* Sn5GeSi4 (Imm2): DFT (LDA) hole effective mass m_h* harmonically averaged over directions 0.106 m_0
* lithium indium telluride (LiInTe2) (P-3m1, no. 164), -0.75% uniaxial strain along [11-20]: MS1 calculated lowest direct band-gap energy E_dir 1.072 eV [experimental value: unstrained LiInTe2 (chalcopyrite, I-42d): band gap 1.46 eV]
* lutetium cobalt iridium germanide (LuCoIrGe2) (I-4m2, no. 119), -1.5% biaxial strain in the (001) plane: r²SCAN+SOC calculated energy band gap 0.00 eV
* Ba2Au4ZnGaIn2 (C222, no. 21), +2% biaxial strain in the (001) plane: DFT-HSE06 min. optical phonon freq. at Γ (imag. as negative) 25.01 1/cm
* La3RuSb (Pm-3m): HISS calculated energy band gap 0.00 eV
* intermetallic VCuAl (I4mm, no. 107), on the lattice of TaCuAl: MS1 D(E) averaged from about 0.2 eV below to about 0.2 eV above E_F 0.592 states/eV per atom, mean magnitude of the group velocity on the Fermi surface 3.206 10⁵ m/s
* MgRh6Si4 (P-6m2): r²SCAN+SOC E_f -0.84 eV/atom
* ordered Sn0.5Ge0.2Si0.3 (R3m, no. 160): DFT-r2SCAN E_f 0.19 eV/atom
* beta-Ga2Se3 (Cc): DFT-HSE06 atomic volume 25.4 Å^3/atom [experimental value: volume 24.56 Å³/atom (diffraction)]
* BaFeAsO6 (P312, no. 149): PBEsol+U (remark: not the ground state) net magnetization 0.33 μ_B/atom
* Ga3AlSbAs3 (Amm2): MACE-MPA-0 (machine-learned potential) longitudinal wave velocity of the polycrystalline aggregate 4.435 km/s, S-wave velocity of the polycrystalline material 2.415 km/s, elastic-constant Debye temperature T_D 273.9 K
* CaPtH4 (Immm): SevenNet-0 (machine-learned potential) (remark: doubtful: it relaxed to a cell whose proportions differ from the given one's by over 8%) min. optical phonon freq. at Γ (imag. as negative) -260.5 1/cm
* MoRu3Cu2 (P4/mmm): optB88-vdW E_f 0.28 eV/atom
* ordered MgPbSe0.5Te1.5 (P-4m2, no. 115): DFT-PBEsol atomic volume 37.8 Å^3/atom
* strontium yttrium silicide (SrYSi4) (I-4m2, no. 119): DFT-r2SCAN atomic volume 21.1 Å^3/atom
* ordered ZrTiGe0.5Si0.5 (P4mm, no. 99), -1% biaxial strain in the (001) plane: AM05 atomic volume 17.2 Å^3/atom
* 1T-VS2 (P-3m1, no. 164), +1.2% uniaxial strain along [11-20]: PBEsol+DMFT largest local d moment surviving at long times in the paramagnet 0.468 Bohr magnetons, highest instantaneous on-site magnetic moment of the d electrons 1.839 Bohr magnetons, mass enhancement m*/m 1.456
* ordered HfSi0.5Ge0.5O4 (I-4m2, no. 119): SevenNet-0 (machine-learned potential) atomic volume 11.4 Å^3/atom
* Si7C (P-4m2), +0.5% biaxial strain in the (001) plane: DFT-r2SCAN a-axis length 3.667 Å, cell parameter along the c axis 10.39 Å, D_calc 2.479 g/cm^3, average nearest-neighbor distance ⟨d_NN⟩ 2.222 Å, d_min(Si–first shell) 2.082 Å, longest Si–X distance (X = first-shell neighbor) 2.311 Å
* CdNbPd2 (P4/mmm): DFT-PBEsol atomic volume 16.1 Å^3/atom
* intermetallic MgAuPtAl (F-43m, no. 216): DFT-PBEsol E_f -0.69 eV/atom
* tantalum zinc antimonide (TaZn2Sb) (I-4m2, no. 119): DFT-PBEsol min. optical phonon freq. at Γ (imag. as negative) 108.8 1/cm, phonon resistivity ρ_ph perpendicular to c at T = 300 K 25.48 μΩ-cm, phonon-limited resistivity along the c axis at 300 K 48.41 μΩ-cm, EPC constant λ 0.201, electronic mean free path at T = 300 K 15.26 nm
* ordered Mg0.5Zn0.5Sr (P4/mmm, no. 123): DFT-PBEsol elastic modulus C13 18.50 GPa, elastic modulus C33 33.70 GPa, elastic modulus C44 22.35 GPa, ħω_p (directional average) 3.941 eV, bare in-plane plasma frequency ω_p,ab 4.102 eV, Drude plasma energy ħω_p along the c axis 3.597 eV
* Li2HgSiSe2Te2 (Fmm2, no. 42): PET-MAD-S 1.6 (machine-learned potential) E_f -0.69 eV/atom